First-principles data

[r2SCAN+rVV10] ordered Zr0.75Ti0.25O2 (#121), (1 0 5) face: surface energy = 1.7 J/m2
[r2SCAN] Ni4SiB (#11), (2 1 0) face, nonmagnetic calculation: work function Φ = 5.1 eV
[r2SCAN+rVV10] ZnBeS2 (#122), temperature: 300: phonon thermal conductivity κph in the direction where it is highest, from the Boltzmann equation with r2SCAN at 300 K = 22.55 W m-1 K-1, direction-averaged phonon thermal conductivity of the isotopically pure crystal at 300 K from the Boltzmann transport equation with r2SCAN = 23.60 W m-1 K-1, four-phonon scattering fraction for heat-carrying modes at 300 K from the Boltzmann transport equation with r2SCAN = 7.2 %, MFP below which phonons contribute 50% of κ_lat at 300 K (r²SCAN, BTE) = 260.2 nm, r2SCAN phonon thermal conductivity in the a direction at 300 K from Boltzmann transport theory = 22.55 W m-1 K-1, κph(300 K) parallel to b from the Peierls–Boltzmann equation at the r²SCAN level = 22.55 W m-1 K-1
[r2SCAN] CoBe8Ga (#166), spin-orbit: if heavy: r2SCAN electron-phonon resistivity at 300 K in the lowest-resistivity direction, including any SOC correction = 27.25 μΩ·cm, resistivity along the most resistive direction divided by that along the least resistive (r²SCAN, any spin-orbit correction included) = 1.00, phonon contribution to the resistivity at 77 K from Ziman's formula with the r2SCAN functional and any spin-orbit coupling (SOC) correction = 2.26 μΩ·cm, relative temperature coefficient of the electron-phonon resistivity, d(ln ρ)/dT, at 300 K = 0.449 % per K, Drude momentum relaxation time of electrons at 300 K in r2SCAN, with any spin-orbit coupling correction included = 11.5 fs, r²SCAN intraband plasma frequency with spin-orbit coupling correction, if any = 3.95 eV
[r2SCAN+U] ordered Rb0.5Na0.5MoO2 (#166), temperature: 300 (remark: without scattering by spins): lattice thermal conductivity along the most conductive direction at 300 K (BTE, r2SCAN+U) = 18.07 W m-1 K-1, average lattice thermal conductivity of the isotopically pure crystal at 300 K (BTE, r2SCAN+U) = 14.43 W m-1 K-1, κL along a at 300 K (BTE, r2SCAN+U) = 18.07 W m-1 K-1, κ_lat,b (300 K, BTE, r²SCAN+U) = 18.07 W m-1 K-1, c-axis lattice thermal conductivity at 300 K from the Boltzmann transport equation with r2SCAN+U = 4.78 W m-1 K-1
[r2SCAN] Cu2In9O2N6 (#119), (1 0 5) face: surface energy = 1.0 J/m2
[r2SCANh] NaCaBiTi3O3F12 (#9): optical dielectric constant = 2.74, minimum optical phonon frequency at q = 0 = 35 cm^-1, highest phonon frequency at Γ with the non-analytical term correction = 958 cm^-1
[PBEsol] C15 ZrV2, (1 0 0) face: surface energy = 2.3 J/m2
[r2SCAN+rVV10] Au2HgZn2 (#139): ωp,a = 9.07 eV, plasma frequency ωp along b = 9.07 eV, ωp,c = 7.22 eV, maximum directional plasma frequency ωp,max = 9.07 eV
[r2SCAN+rVV10] Zr3Ag (#221), (3 3 1) face: surface energy = 1.9 J/m2
[r2SCAN+rVV10] ordered K0.5Na0.5SnSb (#156): cell volume per atom = 34 A^3/atom
[HSE06+D3] KO2 (potassium superoxide) (#64): cell volume per atom = 18 A^3/atom; vs experiment: KO2 (I4/mmm): volume = 18.16 Å³/atom (diffraction)
[r2SCANh] ZnTiN2 (zinc titanium nitride) (#156): optical dielectric constant = 9.49, minimum optical phonon frequency at q = 0 = 63 cm^-1, highest phonon frequency at Γ with the non-analytical term correction = 762 cm^-1
[HSE06] Hg2WO4 (P21/c): enthalpy of formation = -1.4 eV per atom; vs experiment: Hg2WO4 (phase not stated): formation enthalpy = -958 kJ/mol (298 K)
[G0W0@r2SCAN] AgTiS2 (#194), start: r²SCAN: G0W0 quasiparticle lifetime of electrons 2 eV above the Fermi level = 1.8 fs, G0W0 electron inelastic mean free path at 2 eV = 0.5 nm, hot-hole lifetime at 2 eV (G0W0) = 11.9 fs, inelastic scattering length of holes at 2 eV in the G0W0 approximation = 3.9 nm, G0W0 electron inelastic mean free path at 5 eV = 0.9 nm
[r2SCAN] ReIrGeSi2 (Pbcn), temperature: 300: phonon thermal conductivity along the c axis at 300 K from r2SCAN Boltzmann transport calculations = 5.89 W m-1 K-1
[r2SCAN] W3MoOs4 (P-6m2): cell volume per atom = 15 A^3/atom
[r2SCAN+rVV10] Cs2ZnTe2 (#72): modulus of rigidity (G) = 5 GPa, Young's modulus (Y) = 13 GPa
[HSE06] BaIn2O4 (#14): calculated smallest direct gap = 2.74 eV, calculated band-gap energy (incl. SOC) = 2.74 eV; vs experiment: band gap = 2.8 eV (monoclinic, powder, diffuse reflectance)
[r2SCAN] TlLa2VMo2O12 (#2): enthalpy of formation = -2.7 eV per atom
[AMSET (on r2SCAN's bands)] BaSr2UO6 (#7): electron mobility (μe) in the PD = 0.2 cm²/(V s), μh (photodiode) = 1.8 cm²/(V s)
[full matrix elements in PBEsol, on HSE06's bands] GeBr2 (germanium dibromide) (#11), carriers: electrons: full-matrix-element electron mobility = 80 cm²/(V s)
[r2SCAN+rVV10] NaCl-type mercury telluride: bulk modulus K = 59 GPa; vs experiment: HgTe (zincblende, F-43m): bulk modulus = 43 GPa
[HSE06] Ni2O3 (nickel(III) oxide) (#12), temperature: 300: Γ_4ph/Γ_total of heat-carrying modes (300 K, BTE, HSE06) = 3.3 %, phonon mean free path at 50% cumulative lattice thermal conductivity at 300 K (BTE, HSE06) = 50.2 nm